Computed values

crystal, space group, system, theory, remark, result, experiment
trigonal Th2NAsO, P3m1, +1.5% biaxial strain in the (0001) plane, r2SCAN, -, strain along the (0001) plane normal -1.138 %, -
cubic Pt6In2N, Fm-3m, -, PBEsol, -, DOS within ~0.2 eV of EF 0.658 states/eV per atom, -
orthorhombic VMo3, Immm, -, PET-MAD-S 1.6 (machine-learned potential), -, ΔEf -0.11 eV/atom, -
tetragonal CaTiPt2Ga, I-4m2, -, HSE06, -, ΔEf -0.93 eV/atom, -
orthorhombic ordered Mg0.25Cd0.75Se, Pmm2, -, PET-MAD-S 1.6+D3(BJ) (machine-learned potential), -, V/N 27.7 Å³ per atom, -
rhombohedral PtNi3, R-3m, -, r2SCAN, -, DOS within ~0.2 eV of EF 0.916 states/eV per atom; average Fermi velocity 3.728 10⁵ m/s; spin polarization ratio near the Fermi energy -65.98 %; maximum site-projected spin moment 0.896 Bohr magnetons, -
B19 WIr, Pmma, -0.75% biaxial strain in the (010) plane, r2SCAN, -, DOS within ~0.2 eV of EF 0.581 states/eV per atom; average Fermi velocity 6.095 10⁵ m/s; strain energy Es 4.029 meV per atom; mean in-plane stress σ∥ (positive = tensile) -6.016 GPa, -
rhombohedral ordered PbS0.25Se0.5Te0.25, R3m, -, r2SCAN+SOC, -, calculated band gap Eg 0.43 eV, -
tetragonal Li2BaGeO4, I-42m, -, rigid-ion Morse (force field), -, GH 32.16 GPa; VRH-averaged elastic modulus E 84.55 GPa; C11 129.2 GPa; C12 75.52 GPa; C13 42.42 GPa; C33 114.0 GPa, -
tetragonal Y3NbRu4, P4/mmm, -, PET-OMat-S (machine-learned potential), without LO-TO splitting, highest-frequency Γ mode without LO–TO splitting 247 cm^-1, -
tetragonal Ga2SiTe, I-42d, -, TM, -, direction-averaged hole mass mh (harmonic mean) 0.170 m_e, -
orthorhombic NbNi2, Immm, -, r2SCAN+rVV10, -, ΔEf -0.22 eV/atom, -
orthorhombic ordered ZnS0.2Te0.8, Imm2, -, HSE06, doubtful: it includes the strain energy of another functional's geometry, ΔEf -0.65 eV/atom, -
β-PbO2, P42/mnm, +1.2% biaxial strain in the (100) plane, r2SCAN, without LO-TO splitting, highest-frequency Γ mode without LO–TO splitting 633 cm^-1, unstrained PbO2 (P42/mnm): highest zone-centre phonon = 653 cm⁻¹ (Raman)
hexagonal TiHfCAs, P63mc, on the lattice of TiNbCAs, r2SCAN, -, "ρab (phonon-limited, 300 K) 32.79 micro-ohm cm; e-ph resistivity at 300 K (I ∥ c) 51.47 micro-ohm cm; λep 0.691; electron mean free path λ (300 K) 3.318 nm", -
hexagonal ordered Si0.5Sn0.5, P63mc, -, r2SCAN, without LO-TO splitting, highest-frequency Γ mode without LO–TO splitting 353 cm^-1, -